| Crystal | Space group | System | Method | Remark | Result | observed |
|---|---|---|---|---|---|---|
| trigonal Ge1 Sc4 Te7 | #164 | As(Te) (site 4 of 4), 1 in 21 | LDA | doubtful: it includes the strain energy of another functional's geometry | ΔE_sub 0.46 eV | - |
| cubic platinum | #225 | Bᵢ (q = 0), 27-atom cell, from the pure elements | PBE | doubtful: it includes the strain energy of another functional's geometry | formation enthalpy 0.49 eV | - |
| (0001) rhombohedral elemental antimony surface | - | 7.4 Å film | PET-MAD-S 1.6 (machine-learned potential) | - | E_surf 0.18 J m-2 | - |
| (100) tetragonal Cd1 K2 Se4 Si1 surface | #82 | 11.3 Å film | PBE | - | mean nearest-neighbor separation 2.590 angstrom; film thickness t from the outermost nuclear positions 10.24 angstrom; shortest interatomic distance 2.217 angstrom | - |
| β-Si3N4 | P63/m | (0001) surface, 4.4 Å film | vdW-DF-cx | doubtful: it includes the strain energy of another functional's geometry | E_surf 3.27 J m-2 | Si3N4 (phase not stated): mean surface energy 1.8 J/m² (powder, clean, not oxidised) |
| (110) tetragonal C1 Hf1 N1 Zr1 surface | #123 | 4.6 Å film | PBE | - | mean nearest-neighbor separation 2.230 angstrom; film thickness t from the outermost nuclear positions 2.425 angstrom; shortest interatomic distance 2.165 angstrom | - |
| (010) monoclinic Hf1 N6 Zr5 surface | #12 | 4.8 Å film | PBEsol | - | E_surf 2.95 J m-2 | - |
| orthorhombic Fe3 Mn2 | #69 | - | PBEsol | - | cell parameter a 2.759 angstrom; cell length b 3.908 angstrom; lattice parameter c 19.87 angstrom; ρ 8.603 g/cm³; mean nearest-neighbor separation 2.392 angstrom; shortest interatomic distance 2.392 angstrom | - |
| FeCo | - | (110) film, about 8 Å thick, with Ni for the outermost Co | PBEsol | doubtful | density of states within about 0.2 eV of the Fermi energy 0.831 states/eV per atom | - |
| monoclinic S2 Se1 Te1 Zn4 | #6 | - | mBJ | - | conduction-band effective mass 0.26 m₀ | - |
| Sc3In2N5 | C2/m | - | optB88-vdW | - | computed max. energy gap near EF 1.446 eV; computed energy gap between occupied and unoccupied states 1.446 eV | - |
| monoclinic Al1 As2 In4 P2 Sb1 | #5 | - | PBE+D3(BJ) | - | cell volume per atom 27.1 Å^3/atom | - |
| monoclinic Ge1 N4 Si2 | #6 | Vac(N) (q = 0) (site 8 of 8), 28-atom cell, from the pure elements | PBEsol | - | formation enthalpy 4.47 eV | - |
| tetragonal La1 Sb1 Te1 | #129 | - | PBEsol | - | cell parameter a 4.362 angstrom; lattice parameter c 9.477 angstrom; ρ 7.152 g/cm³; mean nearest-neighbor separation 3.168 angstrom; shortest interatomic distance 3.084 angstrom | a = 4.44 Å |
| (112̄0) rhombohedral ordered ZnS₀.₂₅Se₀.₇₅ surface | #160 | 9.8 Å film | r2SCANh | - | EA 3.26 eV | - |
| W2Mo | Cmme | (110) surface, 5.1 Å film | LDA | - | mean nearest-neighbor separation 2.498 angstrom; film thickness t from the outermost nuclear positions 3.495 angstrom; shortest interatomic distance 2.473 angstrom | - |